Computed values

r2SCAN meta-GGA run on orthorhombic Ni₁₁Ir₂₄In (No. 47) finished: bulk modulus = 313 GPa
r2SCAN+rVV10 run on trigonal AlSiNTe₂ (No. 156) finished: bulk modulus = 30 GPa
r2SCAN meta-GGA run on Cs3WAsSe3 (Pnma) finished: bulk modulus = 14 GPa
r2SCAN+rVV10 run on hexagonal ordered In₀.₇₅Ga₀.₂₅N (No. 186) finished: bulk modulus = 156 GPa
r2SCAN meta-GGA run on hexagonal radium oxide (No. 194) finished: bulk modulus = 54 GPa
r2SCAN meta-GGA run on monoclinic Li₂Pt₈Cu₅ (No. 10) finished: bulk modulus = 192 GPa
r2SCAN meta-GGA run on hexagonal hafnium(IV) nitride (No. 176) finished: bulk modulus = 195 GPa [lab value: Hf3N4 (cubic (c-Hf3N4), I-43d): bulk modulus = 227 GPa]
r2SCAN+rVV10 run on triclinic CsY₃In₂Se₆ (No. 2) finished: bulk modulus = 24 GPa
r2SCAN meta-GGA run on hexagonal LiMg₂Ni₃ (No. 194) finished: bulk modulus = 97 GPa
r2SCAN meta-GGA run on tetragonal ZrTa₈S (No. 129) finished: bulk modulus = 119 GPa
r2SCAN meta-GGA run on triclinic CuIr₇O₁₇ (No. 2) finished: bulk modulus = 225 GPa
r2SCAN+U+rVV10 run on Cu(HSO4)2 (P21/c) finished: bulk modulus = 37 GPa
r2SCAN meta-GGA run on tetragonal Nb₄C₂N (No. 139) finished: bulk modulus = 274 GPa
r2SCAN meta-GGA run on alpha-strontium metasilicate finished: bulk modulus = 80 GPa [lab value: SrSiO3 (Pm-3m): bulk modulus = 211 GPa (diamond-anvil cell P-V data)]
r2SCAN+U run on orthorhombic cobalt oxyfluoride (No. 31) finished: bulk modulus = 165 GPa
r2SCAN meta-GGA run on trigonal Sc₃Ti₁₃C₈ (No. 164) finished: bulk modulus = 134 GPa